{"formula": "WK₂O₄", "sg": "C2/m, No. 12", "xc": "revPBE+D3", "lattice constant a [angstrom]": 12.479, "b-axis length [angstrom]": 6.166, "c-axis lattice parameter [angstrom]": 7.606, "angle β between lattice vectors a and c [deg]": 115.61, "observed": "a = 12.39, b = 6.105, c = 7.56 Å (crystal structure determination, on the paper's own axes)"}
{"formula": "B1 PbTe", "xc": "BLYP", "remark": "negative for an imaginary frequency, so the structure is unstable in this method; without LO-TO splitting", "highest phonon wavenumber at q = 0 (without LO–TO splitting) [cm⁻¹]": -41, "observed": "highest zone-centre phonon = 18 cm⁻¹ (rock salt, 5 K, optical spectroscopy)"}
{"formula": "Pb4V2O4(Se2O5)(SeO3)4", "sg": "Fdd2", "xc": "BEEF-vdW", "calculated smallest direct gap [eV]": 2.36}
{"formula": "KI", "sg": "Fm-3m", "xc": "RPBE", "elastic tensor component C33 [GPa]": 17.1, "elastic tensor component C44 [GPa]": 3.9, "elastic tensor component C66 [GPa]": 3.9, "observed": "C44 = 3.7 GPa (295 K)"}
{"formula": "Lu₇CsSe₁₁", "sg": "Cmce, No. 64", "xc": "LAK", "lattice constant a [angstrom]": 16.111, "b-axis length [angstrom]": 14.050, "c-axis lattice parameter [angstrom]": 19.754, "observed": "a = 15.849, b = 13.858, c = 19.509 Å (293 K, diffraction, on the paper's own axes)"}
{"formula": "Co₃Lu", "sg": "R3̄m, No. 166", "xc": "revPBE+D3", "V/N [Å3/atom]": 13.5}
{"formula": "B1 RbH", "xc": "r2SCAN", "calculated smallest direct gap [eV]": 3.32, "observed": "optical gap = 4.91 eV (at an unstated temperature, by optical transmission)"}
{"formula": "CoZr₂", "sg": "I4/mcm, No. 140", "xc": "rVV10", "lattice constant a [angstrom]": 6.366, "c-axis lattice parameter [angstrom]": 5.541, "observed": "a = 6.36, c = 5.514 Å (303 K, powder XRD)"}